Computed values

InNaSe (space group P4/mmm) by SevenNet-0 (machine-learned potential) → bulk modulus B 10 GPa
Co$_{3}$IrSi$_{4}$ (space group R3) by PBEsol → bulk modulus B 247 GPa
Sn (space group Pm-3m), at 0.5 GPa by PBE → bulk modulus B 49 GPa [measured: Sn (white, I41/amd) at ambient pressure: bulk modulus 55 GPa]
α-quartz SiO2 (space group P3121) by r2SCAN → bulk modulus B 38 GPa [measured: bulk modulus 37 GPa (quartz, adiabatic)]
NaMgSb (space group P4/nmm) by r2SCAN → bulk modulus B 29 GPa
TaNb$_{2}$Mo$_{3}$Co$_{7}$ (space group R3m) by SevenNet-l3i5 (machine-learned potential) → bulk modulus B 238 GPa
K$_{5}$Cl$_{4}$I (space group P4/mmm) by PET-MAD-S 1.6 (machine-learned potential) → bulk modulus B 15 GPa
1T-HfSe2 (space group P-3m1) by LDA → bulk modulus B 39 GPa
InAs (space group Pa$\bar{3}$) by PET-OMat-S (machine-learned potential) → bulk modulus B 46 GPa [measured: InAs (zincblende, F-43m): bulk modulus 60 GPa]
Fe$_{9}$Pt$_{2}$Pd (space group P4/mmm) by EAM (force field) → bulk modulus B 150 GPa
WC-type NbN (space group P-6m2) by PBE+D3(BJ)-ATM → bulk modulus B 329 GPa [measured: NbN (hexagonal epsilon-NbN, P63/mmc): bulk modulus 373.3 GPa (ceramic, 300 K, ultrasonic interferometry)]
cubic perovskite SrNbO3 (space group Pm-3m) by PBE → bulk modulus B 177 GPa
Ti$_{2}$W$_{5}$ (space group Fmmm) by EAM (force field) → bulk modulus B 223 GPa
Al$_{6}$P$_{2}$As$_{3}$Sb (space group P3m1) by PET-OMat-S (machine-learned potential) → bulk modulus B 76 GPa
FeCo$_{3}$Ni$_{2}$ (space group P3m1) by EAM (force field) → bulk modulus B 164 GPa
Ge2S3Te (space group R-3m) by SevenNet-l3i5 (machine-learned potential) → bulk modulus B 42 GPa